When Ir (fcc, Fm-3m) is measured, the work function is 5 eV (single crystal, (210) face, field emission). DFT (r2SCAN) predicts that the (2 1 0) surface plane of iridium in Fm-3m, no. 225 (15.5 Å thick slab, stepped cut, 4.71 × 7.19 Å surface cell, γ = 77°) has a work function of 5.15 eV.
In experiments on W (Im-3m), the work function is 4.5 eV (bulk metal). r2SCAN+rVV10 on rescaled PBEsol geometries predicts that the (523) surface of W in Im-3m (unreconstructed, vicinal to (211)) (remark: not checked against measurements) has a work function of 4.49 eV.
DFT (r2SCAN) gives the (1 0 0) surface plane of titanium aluminide in P4/mmm, no. 123 (L1_0 phase, relaxed 1×1 slab of 15.9 Å, cleavage at an interlayer spacing of 1.99 Å, both faces terminated by Ti and Al) (remark: r2SCAN probably overstates the clean faces' magnetism) a work function of 4.00 eV.
In the lab, TiN (Fm-3m) shows a work function of 4.7 eV. LDA on rescaled PBEsol geometries predicts that the (243) surface of TiN in Fm-3m (unreconstructed, vicinal to Ti-ended (111), lowest-energy edge termination in PBEsol at midway chemical potentials, whose least coordinated atom is Ti with 3 neighbours, with 1 more N atom per period than the crystal and its terraces would have) (remark: not checked against measurements) has a work function of 4.18 eV.
DFT-PBEsol gives the (5 4 -3)-oriented surface of tungsten disilicide (unreconstructed, vicinal (110), C11b structure) (remark: not checked against measurements) a work function of 4.37 eV.
DFT (r2SCAN) gives cleavage through a sheet of Ir on Ru sites in the (0001) plane of Ru in P63/mmc (3.95 Ir per nm² or 1 per 4 primitive cells of the plane, neutral cell, cut between atomic planes 2.13 Å apart, with Ir on the relaxed surface after cleaving) a work function (of the face with Ir) of 5.13 eV.
r2SCAN+rVV10 gives C/Cu(111) at 0.25 ML coverage (remark: the added element's arrangement is assumed) a work function of 5.76 eV.
DFT (r2SCAN) gives the (1 1 1) surface plane of boron arsenide in F-43m, no. 216 (19.3 Å slab exposing B on one surface and As on the other, cut between planes 2.07 Å apart, 3.38 × 5.86 Å reconstructed surface mesh) (remark: may depend on the slab's thickness) a work function (on the side cut with B outermost) of 5.86 eV and a work function (on the side cut with As outermost) of 5.39 eV.
In the lab, the (211) surface of Nb (Im-3m) shows a work function of 4.45 eV ((211) face). DFT (r2SCAN) gives the (2 1 1) surface plane of niobium in Im-3m, no. 229 (slab thickness 16.2 Å, relaxed 1×1 surface cell, interlayer spacing at the cut 1.35 Å) (remark: r2SCAN probably overstates the clean faces' magnetism) a work function of 3.81 eV.
DFT (r2SCAN) gives the (1 0 1) surface plane of titanium trialuminide in I4/mmm, no. 139 (D022 structure, 17.4 Å slab, with a stepped cut in a cell of 5.06 × 7.40 Å at 73°) (remark: r2SCAN probably overstates the clean faces' magnetism) a work function of 4.38 eV.
In experiments on Co (hcp, P63/mmc), the work function is 5 eV. r2SCAN+rVV10 on rescaled PBEsol geometries gives the (40-41) surface of Co in P63/mmc (unreconstructed, terrace ending in a close pair of planes, vicinal to (10-10), lowest-energy edge termination in PBEsol, whose least coordinated atom is Co with 8 neighbours) (remark: not checked against measurements) a work function of 4.82 eV.
DFT (r2SCAN) gives the (001) surface of NiAl3 in Pnma (cementite-type structure, axes c < a < b, 19.0 Å slab, relaxed in the 1×1 cell, cut between atomic planes 1.10 Å apart, with Al outermost on both sides) a work function of 4.18 eV.